First-principles data

C5Si4Sn (Cm), Al at the Si position (site 1 of 4), 1 in 12 | r²SCAN | unit-cell edge length a: 10.58 Å | cell parameter along the b axis: 3.159 Å | lattice parameter c: 7.834 Å | average of the 4 shortest interatomic distances from the doping site: 2.000 Å | relative change in mean atomic volume: 1.004 %
GaNb3Ru4 (R-3m), Pd at the Ru position (next to 3 Ga, 5 Nb and 6 Ru), 3.57% Pd | HSE06 | electronic density of states near the Fermi level (within about 0.4 eV): 0.218 states/eV per atom
(100) perovskite O3RuY surface, 5.8 Å film | vdW-DF-C09 (remark: doubtful) | electron affinity (EA): 4.31 eV
(100) In4PdSr surface (P21/m), 4.4 Å film | GGA-PBEsol | electronic density of states near the Fermi level (within about 0.2 eV): 0.665 states/eV per atom
S5Se3Sn3Ti (P1), neutral missing Se atom (site 2 of 3), 24-atom cell, from the pure elements | rVV10 | ΔEf: 0.92 eV
IrPTe (P21/c), (001) surface, 9.1 Å film | TPSS | vacuum work function: 4.56 eV
Ta3MnRu2, (110) film, about 9 Å thick, with Fe for the outermost Mn | HSE06 (remark: doubtful) | electronic density of states near the Fermi level (within about 0.2 eV): 0.367 states/eV per atom
(100) AuPSr surface (I41md), 8.5 Å film | r²SCAN | vacuum work function: 3.23 eV
Ba2GaPd4Zn3 (P-4m2), neutral missing Zn atom (4-fold site), 30-atom cell, from the pure elements | GGA-PBEsol | ΔEf: 1.11 eV
O6PbSc2Zr (R3), neutral missing O atom (site 2 of 2), 30-atom cell, from the pure elements | MACE-MPA-0 (machine-learned potential) | ΔEf: 4.94 eV
(100) Nb6Ti2Zr surface (C2/m), 9.6 Å film | r²SCAN | avg. NN distance rNN: 2.756 Å | distance between the top and bottom atomic planes of the slab: 8.553 Å | separation of the closest pair of atoms: 2.699 Å
Ba3MnO9Ti2 (P-3m1), neutral missing Ti atom, 30-atom cell, from the pure elements | GGA-PBEsol (remark: doubtful) | ΔEf: 12.06 eV
H6Na2O6Pt (P-3), isolated sheet, 1 layer | vdW-DF-cx | calculated minimum direct band gap: 3.063 eV
Cu4GaP10 (R3m), neutral missing Cu atom (4-fold site), 30-atom cell, from the pure elements | r²SCAN | ΔEf: 2.08 eV
(010) C6TaV5 surface (C2/m), 8.9 Å film | HSEsol | vacuum work function: 4.55 eV
RuSn2 (I4/mcm) | SOGGA | electronic density of states near the Fermi level (within about 0.4 eV): 0.677 states/eV per atom
Ge4HfNi2Ti (P4mm), vanadium at the Hf position, 1 in 4 | HISS | electronic density of states near the Fermi level (within about 0.4 eV): 0.453 states/eV per atom
calcium metagermanate wollastonite, S at the O position (site 8 of 9), 1 in 18 | r²SCAN | ΔE_sub: 3.11 eV
InGaN2 (R3m), neutral N vacancy (next to 3 Ga and 1 In), 28-atom cell, from the pure elements | PET-OMAD-S+D3(BJ) (machine-learned potential) | ΔEf: 2.16 eV
(100) BaGaMgSn2 surface (I-4m2), 9.4 Å film | GGA-PBEsol | E_surf: 0.64 J/m2
delafossite CuGaO2 (R-3m), Mo substituting for Ga, 25% Mo | HSE06 | calculated largest spacing between adjacent energy levels near the Fermi level: 1.843 eV | calculated E_LUMO − E_HOMO: 1.843 eV | total magnetization of the cell: 3 μB; vs expt.: undoped CuGaO2 (R-3m): band gap 2.55 eV (powder, optical absorption)
germanium oxide (I4/m), vanadium at the Ge position, 8.33% V | r2SCAN50 | calculated E_LUMO − E_HOMO: 7.364 eV | total magnetization of the cell: 1 μB | max. atomic spin moment ms: 0.873 μB
(010) B2LaRu2 surface (Fddd), 9.1 Å film | vdW-DF2 (remark: doubtful: it includes the strain energy of another functional's geometry) | E_surf: 1.48 J/m2
(010) BeHg4Te5 surface (Cm), 8.9 Å film | HSE06 | calculated band-gap energy: 1.50 eV